Simulation summary

ordered RuCl₁.₅Br₁.₅ in Amm2, under uniaxial strain of +3% in the [100] direction
functional: rev-vdW-DF2
cell length a: 5.891 angstrom
b: 10.72 angstrom
lattice constant c: 6.206 angstrom
crystal density: 4.644 g/cc
mean NN distance: 2.423 angstrom
shortest Ru nearest-neighbour distance: 2.381 angstrom

gallium arsenide
functional: GFN1-xTB (tight binding)
G_Hill: 29.83 GPa
Hill-averaged Young's modulus: 75.94 GPa
elastic tensor component C11: 83.80 GPa
elastic tensor component C12: 41.63 GPa
elastic tensor component C44: 37.64 GPa
expt.: shear modulus 46.6 GPa, Young's modulus 117 GPa, C11 118.77 GPa (β-ZnS type, single crystal, 298 K), C12 56.6 GPa (298 K), C44 59.4 GPa (zinc blende)

Y3InN4 in Pm-3m
functional: DFT (r2SCAN)
E_form: -1.44 eV per atom

trigonal tellurium in P3₁21
functional: DFT-LDA
remark: doubtful
elastic tensor component C44: 49.96 GPa
Poisson's ratio (Hill): 0.241
speed of sound (longitudinal, polycrystalline): 3.341 km s⁻¹
transverse sound velocity vt of the polycrystalline aggregate: 1.951 km s⁻¹
ΘD (elastic): 204.1 K
expt.: C44 30.9 GPa (at room temperature, on a single crystal), Poisson's ratio 0.33 (hexagonal), longitudinal speed of sound 2610 m/s (hexagonal, 293 K), transverse speed of sound 1.41 km/s (polycrystal, 98% dense, ultrasonic pulse-echo), Debye temperature 153 K (low-temperature value)

alpha-lithium nitride
functional: DFT (PBE)
lowest ω_opt(Γ) (< 0 if imaginary): -67.77 1/cm

cubic CaTiO3 in Pm-3m
functional: PBE+U
computed VBM–CBM gap: 2.17 eV
expt.: CaTiO3 (Pnma): band gap 3.62 eV

MgPbSSe in R3m
functional: PET-OMAD-S (machine-learned potential)
incompressibility: 59 GPa

Hf₂ZrSnO₈ in C2/m
functional: DFT (PBEsol)
average volume per atom: 10.7 Å³ per atom

TiWTe₈ in P422, biaxial ε∥ = +1.2%, (001) plane
functional: DFT (PBEsol)
cell length a: 6.504 angstrom
lattice constant c: 6.735 angstrom
crystal density: 7.300 g/cc
mean NN distance: 2.820 angstrom
shortest W nearest-neighbour distance: 2.816 angstrom
distance from W to its farthest first-shell neighbor: 2.816 angstrom

GeTiO₄ in F4̄3m, in the GeSiO₄ lattice
functional: DFT (PBE)
computed VBM–CBM gap: 5.39 eV

Re₂WMoTe₈ in Pm, at 1.5 GPa
functional: r2SCAN+rVV10
density of states within about 0.4 eV of the Fermi energy: 0.362 states/eV per atom

ordered CoGe₀.₅Si₀.₅ in Pmn2₁
functional: DFT (PBEsol)
E_form: -0.44 eV per atom

BaSrZr₂S₆ in P6̄m2, at 0.5 GPa
functional: DFT (PBEsol)
relative change in volume ΔV/V0: -1.017 %

MgSnSSe in R3m
functional: DFT-LDA
incompressibility: 67 GPa

Sc₂InGaO₆ in R3, +3% uniaxial deformation along [11̄00], cell otherwise fixed
functional: DFT (r2SCAN)
E_strain: 9.961 meV/atom
σ_uniaxial (tensile > 0): 9.056 GPa

ordered Si₀.₅Ge₀.₅ in Pmma, +5.4% [010]/[100] shear strain
functional: DFT (PBE)
E_strain: 8.329 meV/atom
shear stress τ: 2.248 GPa

rhombohedral bismuth selenide in R3̄m
functional: MACE-MPA-0+D3(BJ) (machine-learned potential)
elastic tensor component C44: 17.24 GPa
Poisson's ratio (Hill): 0.314

YAl₂N₃ in Cmc2₁, +2% uniaxial deformation along [010], cell otherwise fixed
functional: DFT (PBEsol)
mean NN distance: 1.963 angstrom
shortest Y nearest-neighbour distance: 2.260 angstrom
distance from Y to its farthest first-shell neighbor: 2.400 angstrom

VW3CN3 in P3m1
functional: WC
density of states within about 0.2 eV of the Fermi energy: 0.432 states/eV per atom

Ca5Ga2As6 in Pbam, +2.4% biaxial strain in the (100) plane
functional: DFT (r2SCAN)
cell length a: 11.29 angstrom
b: 13.49 angstrom
lattice constant c: 4.253 angstrom
crystal density: 4.048 g/cc
mean NN distance: 2.708 angstrom
shortest Ga nearest-neighbour distance: 2.477 angstrom
expt.: Ca5Ga2As6 (Pbam): a = 11.357, b = 13.224, c = 4.138 Å (diffraction, on the paper's own axes); unstrained Ca5Ga2As6 (orthorhombic, Pbam): density 4.11 g/cm³ (directly measured)

aluminum arsenide
functional: DFT (PBEsol)
computed VBM–CBM gap: 1.34 eV
expt.: band gap 2.16 eV (approximate)

GaAlN2 in R-3m
functional: PBE0@PBE
computed VBM–CBM gap: 4.36 eV

NaCrSe₂ in R3̄m, in the NaCrS₂ lattice
functional: DFT (PBEsol)
net spin moment: 0.75 μB/atom

MoFeCu₂ in Pmmm
functional: MACE-MPA-0 (machine-learned potential)
ΘD (elastic): 304.4 K